## HfZrSe4 [P-4m2]
HSE06@PBE results
theoretical smallest direct gap: 1.173 eV

## trigonal ordered Ge₀.₅₆₂₅Si₀.₄₃₇₅ [P3m1, trigonal], +1.5% (101̄0) biaxial strain
HSE03 results
theoretical smallest direct gap: 0.731 eV

## rhombohedral Cd₄SeTe₆Zn₃ [R3m, rhombohedral]
PBEsol+U results
theoretical smallest direct gap: 0.418 eV

## HfNCl [R-3m]
r2SCAN+D3(BJ) results
theoretical smallest direct gap: 2.889 eV
lab value: smallest direct gap 4.0 eV (powder, optical spectroscopy)